Compound, Space group, Functional, Formation energy [eV per atom], experiment
Mg₃SbAs, "P6₃mc, #186", HSE06+D3, -0.56, -
TiS₂, "P2₁/m, #11", PBE, -1.19, "TiS2 (α, P-3m1): formation enthalpy -97.3 kcal/mol (298 K)"
LiMoN₂, "P6₃/mmc, #194", r2SCAN, -0.64, "LiMoN2 (R3): formation enthalpy -390 kJ/mol, or -1 eV/atom (high-temperature calorimetry)"
LiNpO₄, "Cmmm, #65", r2SCAN, -2.56, -
CaNi₅GeSi₂, "Cmcm, #63", r2SCAN, -0.55, -
LuIrSi, "Pnma, #62", r2SCAN, -1.18, -
RbCrCl₃, "C2/c, #15", r²SCAN+U, -1.75, -
CuPt-ordered GaAlAs2, R3m, r2SCAN, -0.54, -
NaAgTe, "P6₃/mmc, #194", r2SCAN, -0.63, -
LaMgAg₂, "R3̄m, #166", r2SCAN, -0.27, -
GdBi₂O₄Cl, "P4/mmm, #123", r2SCAN, -2.19, -
BaZnO₂, "Pnma, #62", r2SCAN, -2.21, -
FrAu₃S₂, "C2, #5", HSEsol, -0.46, -
inverse Heusler Fe₂RhGe, -, r2SCAN, -0.22, -
Zr₅Te₄, "I4/m, #87", PBE, -0.86, -
NiHf₂N₂, "I4/mmm, #139", PBE, -1.37, -